| Crystal | Space group | Case | experiment | Functional | Remark | Result |
|---|---|---|---|---|---|---|
| Mg(ClO$_4$)$_2$ (magnesium perchlorate) | P2$_1$/c | - | formation enthalpy = -588.3 kJ/mol (298 K) | r2SCAN+rVV10 | - | ΔH$_f$ -0.59 eV atom⁻¹ |
| NdW$_6$Se$_8$ | R$\bar{3}$ | - | - | r2SCAN+rVV10 | - | current spin polarization P (majority minus minority) 0.00 %; RMS Fermi velocity v$_F$,rms 1.75 10⁵ m/s; smallest unscreened plasma frequency for any polarisation direction 0.94 eV; bulk resistivity times mean free path, ρ$_{0λ}$ 49.2 10⁻¹⁶ Ω m²; best-axis ρλ product 24.4 10⁻¹⁶ Ω m²; product of bulk resistivity and mean free path along the least favourable axis 100.3 10⁻¹⁶ Ω m² |
| calcite-type gallium borate | - | - | - | TASK | - | excess of the minimum direct energy gap over E$_g$ (DFT, TASK functional) 0.02 eV |
| Ni$_3$TeO$_6$ (nickel orthotellurate) | R3 | - | volume = 10.34 Å³/atom (diffraction) | r2SCAN meta-GGA | - | atomic volume 10.3 A^3/atom |
| antiperovskite Sc$_3$InN | Pm$\bar{3}$m | - | - | r2SCAN meta-GGA | - | current spin polarization P (majority minus minority) 0.00 %; smallest unscreened plasma frequency for any polarisation direction 2.96 eV; ħω_p (largest principal component) 2.96 eV; bulk resistivity times mean free path, ρ$_{0λ}$ 19.9 10⁻¹⁶ Ω m²; best-axis ρλ product 19.9 10⁻¹⁶ Ω m²; product of bulk resistivity and mean free path along the least favourable axis 19.9 10⁻¹⁶ Ω m² |
| YCoSi$_2$ | Cmcm | - | - | G0W0@r2SCAN | - | inelastic lifetime τ of 2 eV electrons in the G0W0 approximation 7.8 fs; electron IMFP at 2 eV (G0W0) 3.6 nm; electron IMFP at 5 eV (G0W0) 1.1 nm; inelastic lifetime τ of 2 eV holes in the G0W0 approximation 3.4 fs; G0W0 hole inelastic mean free path at 2 eV 0.7 nm |
| SrNi$_5$As$_3$(130) | Cmcm | no spin | - | r2SCAN meta-GGA | - | vacuum work function 3.95 eV |
| MgNbFe$_4$ | F$\bar{4}$3m | - | - | r2SCAN meta-GGA | - | photon-energy span of the hyperbolic band 0.00 eV; chroma C* 4; CIELAB lightness 80; colour coordinate a* 0.00; color coordinate b* 4; smallest principal plasma frequency ħω_p 3.04 eV |
| Pt$_8$In$_2$As | P4/mmm | - | - | Ziman's formula (on r2SCAN's electron-phonon coupling, with PBEsol's spin-orbit correction) | - | phonon-limited TCR at room temperature (r2SCAN, including any SOC correction) 0.346 % per K |
| Cu2ZnSiSe4 | Pmn21 | - | - | r2SCAN meta-GGA | - | lattice thermal conductivity along the most conductive direction at room temperature (BTE, r2SCAN) 5.42 W m-1 K-1 |
| Ni5Zn2Si | I4/mmm | - | - | r2SCAN, for the best-conducting or the mean polarisation | above a zero of ε1 at 3.60 eV that is too damped to count | energy of the lowest-lying plasmon mode for the most conducting or the mean polarization 16.48 eV |
| LiMg$_3$Ga | Cmcm | - | - | r2SCAN meta-GGA | - | total magnetic moment per atom 0.00 Bohr magnetons per atom |